compound	space group	system	method	remark	result	expt.
lithium hexafluoroarsenate	R-3, no. 148	-2% [11-20] uniaxial strain	DFT (PBEsol)	-	c lattice constant 13.27 angstrom; density ρ 3.375 g/cm^3; nearest-neighbor distance averaged over all atoms 1.803 angstrom; min. As–1NN distance 1.770 angstrom; maximum distance from As to its first-shell neighbors 1.771 angstrom; average Poisson strain 0.167 %	unstrained LiAsF6 (R-3): a = 5.016, c = 13.028 Å (powder XRD)
GaIn2AlS6	R3, no. 146	-	DFT (PBEsol)	-	volume per atom 19.6 Å^3/atom	-
Co3Fe5B4	Cm, no. 8	-	DFT-LDA	-	formation energy per atom -0.40 eV/atom	-
TiHfPbSrO6	Pmmm, no. 47	same cell size and shape as BaSrHfTiO6	DFT (PBE)	-	nearest-neighbor distance averaged over all atoms 2.176 angstrom; mean distance d_avg of the 12 nearest atoms from the Pb site 2.893 angstrom	-
copper(I) chloride	Fm-3m, no. 225	-	DFT (PBEsol)	doubtful	Hill shear modulus 5.89 GPa; Young's modulus E in the Hill approximation 17.20 GPa; ν (Hill average) 0.461	CuCl (F-43m): Young's modulus = 24.8 GPa; CuCl (zincblende, F-43m): shear modulus = 8.78 GPa (Hill average from single-crystal stiffnesses, ultrasonic pulse), Poisson's ratio = 0.396 (Hill average from single-crystal stiffnesses, ultrasonic pulse)
titanium oxyfluoride	P4/mmm, no. 123	at 3 gigapascals	GW (G0W0@LDA)	-	calculated E_gap 4.35 eV	TiOF2 (cubic, Pm-3m) at ambient pressure: band gap = 2.97 eV (powder, UV-Vis diffuse reflectance)
BiCuBr2I2	P2/m, no. 10	at 6 gigapascals	LDA+U	-	harmonic mean of the directional hole effective masses 0.354 m_e	-
Ni3Si	Pm-3m	+1.2% biaxial strain in the (111) plane	r2SCAN meta-GGA	doubtful	near-Fermi-level density of states (DOS, window half-width ≈ 0.2 eV) 0.430 states/eV per atom	-
2H beta-gallium selenide	-	-	HSE06@PBE	-	calculated minimum direct band gap 1.548 eV	smallest direct gap = 1.97 eV (powder, diffuse reflectance)
ordered W0.25Mo0.75Se2	P-6m2, no. 187	-	GFN1-xTB (tight binding)	doubtful: it relaxed to a cell whose proportions differ from the given one's by over 8%	harmonic mean of the directional hole effective masses 0.814 m_e	-
FeAuC2O6	R-3, no. 148	-	MACE-MPA-0 (machine-learned potential)	not the ground state; doubtful: it relaxed to a cell whose proportions differ from the given one's by over 8%	wavenumber of the lowest-lying optical phonon at the Brillouin zone centre (negative if imaginary) 47.29 cm-1	-
AgIn3	P4/mmm	-	r2SCAN meta-GGA	-	mean carrier speed at the Fermi energy 10.51 10⁵ m/s	-